{"compound": "tetragonal MnCo₂PdN", "space_group": "P4mm, tetragonal", "method": "r²SCAN", "formation energy [eV/atom]": -0.10}
{"compound": "GeNF", "space_group": "Pca21", "method": "r2SCAN+rVV10", "mean atomic volume [Å³ per atom]": 12.5}
{"compound": "LiMoN2", "space_group": "R3m", "method": "GGA-PBEsol", "magnetization M [μB/atom]": 0.00}
{"compound": "rhombohedral MnInGaO₄", "space_group": "R3m, rhombohedral", "method": "r2SCAN+U+rVV10", "maximum atomic magnetic moment μ_max [μ_B]": 4.00, "magnetization [T]": 0.00, "energy of the lowest non-ferromagnetic order relative to the ferromagnetic state [meV per magnetic atom]": -98}
{"compound": "tetragonal RbAlSiS₄", "space_group": "I4̄, tetragonal", "method": "r²SCAN", "computed volume deformation potential a_V of the bandgap [eV]": 0.13, "dE_g/dP [meV per GPa]": -11.6, "computed derivative of the smallest direct bandgap with respect to ln V [eV]": 0.59}
{"compound": "LiMg6MnO8", "space_group": "P4/mmm", "method": "r²SCAN", "remark": "the magnetic order is undecided", "maximum atomic magnetic moment μ_max [μ_B]": 3.32, "magnetization [T]": 0.32, "magnitude of the spin polarisation of the Fermi-level density of states [%]": 100, "energy of the lowest non-ferromagnetic order relative to the ferromagnetic state [meV per magnetic atom]": 0.0}
{"compound": "tetragonal NaPtBi", "space_group": "P4/nmm, tetragonal", "method": "r²SCAN", "magnetization M [μB/atom]": 0.00}
{"compound": "Mn2TeO6", "space_group": "P-31c", "method": "r²SCAN", "ρ [g/cm^3]": 5.55, "formation energy ΔE_cp relative to the most competing phases [meV atom⁻¹]": 57, "cohesive energy (E_coh) [eV/atom]": 4.51, "measured": "Mn2TeO6 (trirutile, P42/mnm): density 5.69 g/cm³ (powder, 293 K, pycnometry)"}
{"compound": "orthorhombic Pr₄O₄Se₃", "space_group": "Amm2, orthorhombic", "method": "GGA-PBE", "formation energy [eV/atom]": -2.69}
{"compound": "Sr3O2Cl2", "space_group": "R-3m", "method": "r2SCAN+rVV10", "mean atomic volume [Å³ per atom]": 22.1}
{"compound": "orthorhombic RbSrBi", "space_group": "Pnma, orthorhombic", "method": "DD-r2SCANH with spin-orbit coupling", "computed bandgap energy [eV]": 1.48}
{"compound": "orthorhombic Mn₅GeO₈", "space_group": "Imm2, orthorhombic", "method": "r²SCAN", "ρ [g/cm^3]": 5.10, "formation energy ΔE_cp relative to the most competing phases [meV atom⁻¹]": 80, "cohesive energy (E_coh) [eV/atom]": 4.97, "N(E_F) [per eV per atom]": 0.28}
{"compound": "tetragonal PdPtSi", "space_group": "P4/nmm, tetragonal", "system": "non-spin-polarized", "method": "r²SCAN", "formation energy [eV/atom]": -0.66}
{"compound": "hexagonal Ti₃FeBe₃Si₂", "space_group": "P6̄2m, hexagonal", "method": "GGA-PBE", "bulk modulus [GPa]": 144}
{"compound": "Pb2PaO4Cl", "space_group": "P4/mmm", "method": "GGA-PBE", "formation energy [eV/atom]": -2.28}
{"compound": "tetragonal Cs₂CuMnF₆", "space_group": "I4/mmm, tetragonal", "method": "r2SCAN+rVV10", "formation energy [eV/atom]": -2.71}
{"compound": "K3TiF6", "space_group": "P21/c", "method": "r2SCAN+U", "spin polarisation of the current along its most favourable direction [%]": 0.0, "max. AM spin splitting [eV]": 0.00, "average altermagnetic spin splitting [eV]": 0.000, "altermagnetic (AM) stabilisation energy ΔE = min(E_non-AM) − min(E_AM) [meV per magnetic atom]": 0.0}
{"compound": "orthorhombic NpCoSi₂", "space_group": "Cmcm, orthorhombic", "method": "r²SCAN", "ρ [g/cm^3]": 8.98, "formation energy ΔE_cp relative to the most competing phases [meV atom⁻¹]": -33, "cohesive energy (E_coh) [eV/atom]": 5.25, "N(E_F) [per eV per atom]": 0.54}
{"compound": "SrCdBi2", "space_group": "I4/mmm", "method": "r²SCAN", "formation energy [eV/atom]": -0.58}
{"compound": "Be6C2N", "space_group": "I4/mmm", "method": "r²SCAN", "magnetization M [μB/atom]": 0.00}
{"compound": "monoclinic NaLi₅B₂N₄", "space_group": "P2/c, monoclinic", "method": "r²SCAN", "formation energy [eV/atom]": -0.91}
{"compound": "orthorhombic W₃ReB₄", "space_group": "Amm2, orthorhombic", "method": "r²SCAN", "mean atomic volume [Å³ per atom]": 10.2}
{"compound": "orthorhombic La₂AuN₂Br", "space_group": "Cmmm, orthorhombic", "method": "r²SCAN", "mean atomic volume [Å³ per atom]": 21.3}
{"compound": "monoclinic SrHgTe₂", "space_group": "C2/m, monoclinic", "method": "r2SCAN+rVV10", "computed bandgap energy [eV]": 1.42}
{"compound": "alpha-BiFeO₃", "method": "HSE06+D3", "mean atomic volume [Å³ per atom]": 12.1, "measured": "volume 12.40 Å³/atom (10 K, diffraction)"}
{"compound": "orthorhombic CsGaSnTe₄", "space_group": "I222, orthorhombic", "method": "r²SCAN", "computed bandgap energy [eV]": 1.15}
{"compound": "rhombohedral NaLuSe₂", "space_group": "R3̄m, rhombohedral", "method": "r2SCAN+rVV10", "magnetization M [μB/atom]": 0.00}
{"compound": "trigonal MnOsF₇", "space_group": "P3m1, trigonal", "method": "HSE", "E_g (HSE06) [eV]": 1.92}
{"compound": "trigonal Ra₂BaPtPo₂", "space_group": "P3̄m1, trigonal", "system": "compare: mixture", "method": "LDA against the same mixture", "E(compound) − E(competing-phase mixture) in DFT-LDA [meV atom⁻¹]": 101}
{"compound": "monoclinic GdMgAlTiO₆", "space_group": "Pc, monoclinic", "method": "r2SCAN+U", "mean atomic volume [Å³ per atom]": 10.2}
{"compound": "La2PtCuSb4", "space_group": "I-42m", "system": "no spin", "method": "r²SCAN", "bulk modulus [GPa]": 67}
{"compound": "monoclinic KFeHfTe₄", "space_group": "Cm, monoclinic", "method": "r²SCAN", "magnetization M [μB/atom]": 0.00}